{"formula": "La2TaAsO8", "sg": "Cm", "case": "-1% biaxial strain in the (001) plane", "xc": "DFT (PBE)", "volume [Å^3/atom]": 13}
{"formula": "YScAl4N6", "sg": "Cm", "xc": "DFT (PBE)", "volume [Å^3/atom]": 10}
{"formula": "CuGaO2", "sg": "R3m", "xc": "MACE-MPA-0 (machine-learned potential)", "volume [Å^3/atom]": 13, "observed": "CuGaO2 (R-3m): volume 11.32 Å³/atom (diffraction)"}
{"formula": "Sb2Te3", "sg": "R-3m", "xc": "DFT-LDA", "volume [Å^3/atom]": 31, "observed": "volume 31.24 Å³/atom (diffraction)"}
{"formula": "NiGe2", "sg": "Cmce", "case": "-2% biaxial strain parallel to (001)", "xc": "vdW-DF-cx", "volume [Å^3/atom]": 15}
{"formula": "Pt3PdGe2Si2", "sg": "Pm", "case": "+1.6% strain applied along the [100] axis", "xc": "DFT (PBEsol)", "volume [Å^3/atom]": 16}
{"formula": "rock-salt YAs", "sg": "Fm-3m", "case": "-0.75% uniaxial strain along [001]", "xc": "DFT (PBEsol)", "volume [Å^3/atom]": 24, "observed": "unstrained YAs (Fm-3m): volume 24.21 Å³/atom (diffraction)"}
{"formula": "skutterudite CeOs4P12", "xc": "DFT-LDA", "volume [Å^3/atom]": 15}
{"formula": "AlGaMgO4", "sg": "R3m", "case": "under 6 GPa pressure", "xc": "DFT (r2SCAN)", "volume [Å^3/atom]": 10}
{"formula": "fcc Pd", "xc": "EAM (force field)", "volume [Å^3/atom]": 15, "observed": "volume 14.71 Å³/atom (diffraction)"}
{"formula": "ordered SnS1.25Se0.75", "sg": "R3m", "case": "+1.6% biaxial strain parallel to (0001)", "xc": "MACE-MPA-0 (machine-learned potential)", "volume [Å^3/atom]": 26}
{"formula": "AlB3As4", "sg": "Imm2", "xc": "GFN1-xTB (tight binding)", "remark": "doubtful: it relaxed to a cell whose proportions differ from the given one's by over 8%", "volume [Å^3/atom]": 17}
{"formula": "Ag2CuIn3Sn2", "sg": "Pm", "xc": "DFT (PBE)", "volume [Å^3/atom]": 23}
{"formula": "4H-CdBr2", "xc": "PBE+D3+SOC", "volume [Å^3/atom]": 29}
{"formula": "zinc-blende GaAs", "sg": "F-43m", "case": "+1.5% biaxial strain in the (110) plane", "xc": "PBEsol+D3(BJ)", "volume [Å^3/atom]": 23, "observed": "unstrained GaAs (F-43m): volume 22.59 Å³/atom (diffraction)"}
{"formula": "TiMoCN", "sg": "P3m1", "case": "-1% strain applied along the [1-100] axis", "xc": "DFT (PBE)", "volume [Å^3/atom]": 10}
{"formula": "AgMo3", "sg": "P4/mmm", "xc": "PET-MAD-S 1.6 (machine-learned potential)", "remark": "doubtful: it relaxed to a cell whose proportions differ from the given one's by over 8%", "volume [Å^3/atom]": 16}
{"formula": "PbSnAs2", "sg": "R3m", "xc": "PBE+D3(BJ)", "volume [Å^3/atom]": 34}
{"formula": "AlBNP", "sg": "P3m1", "case": "-1% biaxial strain parallel to (0001)", "xc": "DFT-LDA", "volume [Å^3/atom]": 11}
{"formula": "ZrTaN2", "sg": "P-3m1", "xc": "DFT (PBEsol)", "volume [Å^3/atom]": 11}
{"formula": "Cu2TiSnO6", "sg": "R3", "xc": "DFT (PBE)", "remark": "doubtful", "volume [Å^3/atom]": 11}
{"formula": "In2AlAs2Sb", "sg": "Imm2", "xc": "PET-OMat-S (machine-learned potential)", "volume [Å^3/atom]": 30}
{"formula": "ordered In0.5Ga0.5Se0.75Te0.125S0.125", "sg": "Amm2", "case": "+2% strain applied along the [010] axis", "xc": "DFT (PBE)", "volume [Å^3/atom]": 27}
{"formula": "ordered In0.5Al0.5As0.25Sb0.75", "sg": "Pmm2", "case": "+0.8% biaxial strain parallel to (100)", "xc": "PET-OMAD-S (machine-learned potential)", "volume [Å^3/atom]": 30}